We ran PBEsol on Zn<sub>2</sub>SiO<sub>4</sub> (I-42m) and found that its heat of formation is -2.09 eV atom⁻¹. Experiment gives Zn2SiO4 (willemite, R-3) a formation enthalpy of -1584 kJ/mol, or -2.345 eV/atom (298 K).

We ran LDA on Ca<sub>3</sub>Ag<sub>2</sub>Zn (Cmmm) and found that its density of states N(E) averaged over approximately E<sub>F</sub> ± 0.2 eV is 0.752 states/eV per atom.

We ran r2SCAN on TaFe<sub>2</sub>Rh (I4/mmm) (on the lattice of CrFe2Rh) (remark: doubtful) and found that its lowest Γ-point phonon frequency excluding acoustic modes (imaginary reported as negative) is 141.0 1/cm.

When ordered Ba<sub>0.75</sub>Sr<sub>0.25</sub> (Cmmm) is calculated with HISS (remark: doubtful), the ⟨v<sub>F</sub>⟩ is 2.760 10⁵ m/s.

We ran rVV10 on TiIrHgAl (F-43m) and found that its density of states N(E) averaged over approximately E<sub>F</sub> ± 0.2 eV is 0.555 states/eV per atom, its ⟨v<sub>F</sub>⟩ is 2.506 10⁵ m/s, its C11 is 141.7 GPa, its C12 is 156.2 GPa and its C44 is 38.00 GPa.

When PdAg (Fd-3m) is calculated with rSCAN (remark: doubtful: it includes the strain energy of another functional's geometry), the heat of formation is -0.08 eV atom⁻¹.

When Ca<sub>4</sub>ZnHg<sub>3</sub>As<sub>4</sub> (P1) is calculated with r2SCAN, the mean separation ⟨d⟩ between mercury and its 4 closest neighbors is 2.811 Å.

We ran LDA on K<sub>3</sub>La<sub>2</sub>YTe<sub>6</sub> (C2/m) (remark: doubtful) and found that its electron band mass is 0.45 m₀.

When CaCu<sub>2</sub>GeS<sub>4</sub> (I222) is calculated with PBEsol, the electron band mass is 0.22 m₀.

We ran AM05 on Ni<sub>3</sub>N (P6<sub>3</sub>22) and found that its V/N is 9.5 Å3/atom.

We ran vdW-DF-C09 on VO2F (Imma) and found that its calculated energy gap is 0.29 eV.

We ran rSCAN on Pd3PtGe4 (Pm) (remark: doubtful: it includes the strain energy of another functional's geometry) and found that its heat of formation is -0.44 eV atom⁻¹.

We ran PET-MAD-S 1.6+D3(BJ) (machine-learned potential) on AgBC4N4 (P-43m) (+2.25% uniaxial strain along [111], other dimensions held) and found that its strain energy per atom is 1.488 meV/atom and its stress along the uniaxial loading direction (positive for tension) is 1.180 GPa.

We ran MACE-MPA-0 (machine-learned potential) on Sc<sub>3</sub>Cu<sub>2</sub>Zn (P4/mmm) (+1% uniaxial strain along [110], other dimensions held) (remark: without LO-TO splitting) and found that its highest optical phonon frequency at Γ is 166 1/cm.

We ran r2SCAN on Be<sub>2</sub>Zn<sub>3</sub>Se<sub>5</sub> (R3m) and found that its heat of formation is -0.84 eV atom⁻¹.

When TaNb2Mo2Rh (I4mm) (at 16 GPa) is calculated with PET-OMAD-S (machine-learned potential) (remark: without LO-TO splitting), the highest optical phonon frequency at Γ is 278 1/cm.

When YAlN<sub>2</sub> (C2/m) is calculated with r2SCAN (remark: without LO-TO splitting), the highest optical phonon frequency at Γ is 820 1/cm.

When Ni<sub>3</sub>S (Cmcm) (+4.5% biaxial strain in the (001) plane) is calculated with HSE06, the calculated energy gap is 0.00 eV.

We ran PET-OMat-S+D3(BJ) (machine-learned potential) on TiBr<sub>2</sub> (R3m) (on the lattice of TiCl2) (remark: without LO-TO splitting) and found that its highest optical phonon frequency at Γ is 358 1/cm.

We ran AM05 on GaAl<sub>2</sub>P<sub>3</sub> (P3m1) (-2.4% uniaxial strain along [0001], other dimensions held) and found that its calculated minimum direct band gap is 1.896 eV.

When MgZn3Se3Te (P3m1) is calculated with TASK, the directional harmonic mean hole mass ⟨1/m<sub>h</sub>*⟩⁻¹ is 0.374 m₀.

When InWO<sub>4</sub> (Cmmm) is calculated with PBEsol, the lowest Γ-point phonon frequency excluding acoustic modes (imaginary reported as negative) is 99.14 1/cm.

We ran PBEsol on half-Heusler TiCoSb (F-43m) (+2.4% biaxial strain in the (001) plane, other dimensions held) and found that its strain energy per atom is 20.10 meV/atom and its average in-plane stress (tensile positive) is 7.994 GPa.

When Sn<sub>2</sub>Sc<sub>2</sub>S<sub>5</sub> (P-3m1) is calculated with rVV10, the bulk modulus is 44 GPa.

When PtSnSeS<sub>2</sub> (C2/m) is calculated with rVV10, the lowest Γ-point phonon frequency excluding acoustic modes (imaginary reported as negative) is 26.08 1/cm.

We ran PBEsol+D3 on CaCuSb (P6<sub>3</sub>/mmc) and found that its V/N is 21.8 Å3/atom. As measured, it has a volume of 23.29 Å³/atom (diffraction).

When Mg2Al2Te4Se (P-3m1) (+0.5% uniaxial strain along [1-100]) is calculated with HSE06+D3, the calculated minimum direct band gap is 1.705 eV.

When Mg<sub>2</sub>ZnCo<sub>2</sub>O<sub>5</sub> (Imm2) is calculated with r²SCAN+rVV10, the largest on-site spin moment is 2.500 μ_B.

We ran PET-MAD-S 1.6 (machine-learned potential) on CdSn (Pm-3m) (on the lattice of InSn) (remark: without LO-TO splitting) and found that its highest optical phonon frequency at Γ is 75 1/cm.

We ran PBEsol on LaCo<sub>2</sub>Sn<sub>2</sub>B (P4/mmm) (remark: doubtful: it relaxed to a cell whose proportions differ from the given one's by over 8%) and found that its magnetic moment per atom is 0.22 μB/atom.

We ran r2SCAN on 3R-YCuO<sub>2</sub> (+4.5% shear strain between [11-20] and [1-100]) and found that its average nearest-neighbor distance ⟨d<sub>NN</sub>⟩ is 1.928 Å, its shortest bond length from Cu to its first coordination sphere is 1.816 Å and its maximum first-shell bond length around copper is 1.816 Å.

When CaRuO<sub>4</sub> (I4<sub>1</sub>/a) (+1% biaxial strain in the (001) plane) is calculated with r2SCAN, the lowest Γ-point phonon frequency excluding acoustic modes (imaginary reported as negative) is 75.78 1/cm.